Simulation summary

When MnPd$_{5}$ (P-62m) is calculated with PET-OMat-S (machine-learned potential) (remark: not the ground state; without LO-TO splitting), the highest-frequency Γ mode without LO–TO splitting is 209 cm⁻¹. We ran HSE06 on ScAgAlSn (Pmmm) (on the lattice of ScAgGaSn) (remark: without LO-TO splitting) and found that its highest-frequency Γ mode without LO–TO splitting is 272 cm⁻¹. When palladium diselenide (PdSe$_{2}$) (P2$_{1}$/c) (-1% biaxial strain in the (001) plane) is calculated with optB88-vdW (remark: without LO-TO splitting), the highest-frequency Γ mode without LO–TO splitting is 235 cm⁻¹. As measured, unstrained PdSe2 (orthorhombic puckered pentagonal layered, Pbca) has a highest zone-centre phonon of 271.5 cm⁻¹ (300 K, Raman). We ran PBEsol on Ta$_{5}$V (Cmmm) (remark: without LO-TO splitting) and found that its highest-frequency Γ mode without LO–TO splitting is 217 cm⁻¹. When fergusonite LaNbO4 (C2/c) (+2% biaxial strain in the (010) plane, other dimensions held) is calculated with r2SCAN (remark: without LO-TO splitting), the highest-frequency Γ mode without LO–TO splitting is 792 cm⁻¹. Measurements on unstrained LaNbO4 (monoclinic fergusonite, C2/c) find a highest zone-centre phonon of 803.4 cm⁻¹ (powder, 300 K, Raman spectroscopy). We ran PBEsol on Ba$_{5}$SrS$_{2}$Se$_{4}$ (C2/m) (remark: without LO-TO splitting) and found that its highest-frequency Γ mode without LO–TO splitting is 209 cm⁻¹. When Hf$_{3}$SnO$_{8}$ (I-42m) (+3.6% biaxial strain in the (001) plane) is calculated with r²SCAN+D3(BJ)-ATM (remark: without LO-TO splitting), the highest-frequency Γ mode without LO–TO splitting is 675 cm⁻¹. We ran HSE06 on Pd$_{7}$Pb (I4/mmm) (remark: without LO-TO splitting) and found that its highest-frequency Γ mode without LO–TO splitting is 201 cm⁻¹. We ran LDA on IrRhCdGa (F-43m) (remark: without LO-TO splitting) and found that its highest-frequency Γ mode without LO–TO splitting is 221 cm⁻¹. When D022 VNi$_{3}$ (+3.38% shear strain between [100] and [001]) is calculated with MEAM (force field) (remark: without LO-TO splitting), the highest-frequency Γ mode without LO–TO splitting is 428 cm⁻¹. We ran HSE06 on Lu$_{2}$SiS (R-3m) (on the lattice of Sc2SiS) (remark: without LO-TO splitting) and found that its highest-frequency Γ mode without LO–TO splitting is 390 cm⁻¹. We ran r2SCAN on tetragonal molybdenum digermanide (+1.6% uniaxial strain along [001]) (remark: without LO-TO splitting) and found that its highest-frequency Γ mode without LO–TO splitting is 254 cm⁻¹. We ran PBEsol on Ti$_{2}$W$_{2}$C$_{3}$ (Imm2) (remark: without LO-TO splitting) and found that its highest-frequency Γ mode without LO–TO splitting is 760 cm⁻¹. When LaIr5Al2 (I4/mmm) is calculated with HSE06 (remark: without LO-TO splitting), the highest-frequency Γ mode without LO–TO splitting is 374 cm⁻¹. We ran PET-OMat-S+D3(BJ) (machine-learned potential) on skippenite (Bi$_{2}$Se$_{2}$Te) (-1.5% biaxial strain in the (0001) plane) (remark: without LO-TO splitting) and found that its highest-frequency Γ mode without LO–TO splitting is 174 cm⁻¹. Experiment gives unstrained Bi2Se2Te (rhombohedral tetradymite-type, R-3m) a highest zone-centre phonon of 159 cm⁻¹ (300 K, polarised micro-Raman). When IrN2 (P21/c) (-1.2% biaxial strain in the (010) plane) is calculated with HSE06 (remark: without LO-TO splitting), the highest-frequency Γ mode without LO–TO splitting is 1008 cm⁻¹. When LiLaS$_{2}$ (R-3m) is calculated with PBEsol (remark: without LO-TO splitting), the highest-frequency Γ mode without LO–TO splitting is 277 cm⁻¹. When Cu$_{2}$CaGeTe$_{4}$ (I-42m) is calculated with r2SCAN (remark: without LO-TO splitting), the highest-frequency Γ mode without LO–TO splitting is 223 cm⁻¹. When Ni$_{2}$AuCu (P4/mmm) is calculated with PBEsol (remark: without LO-TO splitting), the highest-frequency Γ mode without LO–TO splitting is 255 cm⁻¹. When Pb$_{2}$ZrTaO$_{6}$ (R3m) is calculated with PBEsol (remark: without LO-TO splitting), the highest-frequency Γ mode without LO–TO splitting is 800 cm⁻¹. When cubic NO2 (Im-3) is calculated with rVV10 (remark: without LO-TO splitting), the highest-frequency Γ mode without LO–TO splitting is 1683 cm⁻¹. When NO2 (Im-3) is measured, the highest zone-centre phonon is 1724 cm⁻¹ (Raman). When bismuth(III) telluride (Bi$_{2}$Te$_{3}$) (R-3c) is calculated with r2SCAN (remark: without LO-TO splitting), the highest-frequency Γ mode without LO–TO splitting is 126 cm⁻¹. Experiment gives Bi2Te3 (rhombohedral, R-3m) a highest zone-centre phonon of 133 cm⁻¹ (300 K, Raman). We ran LDA on gamma titanium aluminide (remark: without LO-TO splitting) and found that its highest-frequency Γ mode without LO–TO splitting is 319 cm⁻¹. When ordered Ba$_{0.25}$Sr$_{0.75}$AgSb (C2/m) is calculated with r2SCAN (remark: without LO-TO splitting), the highest-frequency Γ mode without LO–TO splitting is 161 cm⁻¹. We ran HSE06 on niobium(IV) carbide (NbC) (P-6m2) (remark: without LO-TO splitting) and found that its highest-frequency Γ mode without LO–TO splitting is 516 cm⁻¹. Measurements on NbC (Fm-3m) find a zone-centre TO phonon of 17 THz (zone-centre optical mode, TO and LO not distinguished). When Ca$_{3}$SeC$_{3}$ (P-6m2) (-0.75% uniaxial strain along [0001]) is calculated with PBEsol (remark: without LO-TO splitting), the highest-frequency Γ mode without LO–TO splitting is 1730 cm⁻¹. When ordered BaRhSi$_{1.5}$Ge$_{1.5}$ (C2) (-2.25% uniaxial strain along [001]) is calculated with PBEsol (remark: without LO-TO splitting), the highest-frequency Γ mode without LO–TO splitting is 357 cm⁻¹. When OsCu$_{5}$ (Cmmm) (on the lattice of OsPt5) is calculated with r2SCAN (remark: without LO-TO splitting), the highest-frequency Γ mode without LO–TO splitting is 145 cm⁻¹. When ordered In$_{0.25}$Ga$_{0.75}$P$_{0.5}$Sb$_{0.5}$ (P-4m2) (-2% biaxial strain in the (001) plane) is calculated with PET-MAD-S 1.6 (machine-learned potential) (remark: without LO-TO splitting), the highest-frequency Γ mode without LO–TO splitting is 341 cm⁻¹. We ran r2SCAN on Cs2SCl4Br2 (I4/mmm) (remark: without LO-TO splitting) and found that its highest-frequency Γ mode without LO–TO splitting is 326 cm⁻¹. We ran PET-OMAD-S (machine-learned potential) on Au$_{5}$Ag (Cmmm) (+1% uniaxial strain along [010]) (remark: without LO-TO splitting) and found that its highest-frequency Γ mode without LO–TO splitting is 150 cm⁻¹. We ran r2SCAN on Cd5S4Se (I-4) (remark: without LO-TO splitting) and found that its highest-frequency Γ mode without LO–TO splitting is 287 cm⁻¹.